Benchmark for C12H6O3 (C2/c)

### Volume
| source | value | notes |
|---|---|---|
| r2SCAN+rVV10 | 9.55 Å³/atom | calculated |
| expt. | 10.12 Å³/atom | 200 K, diffraction |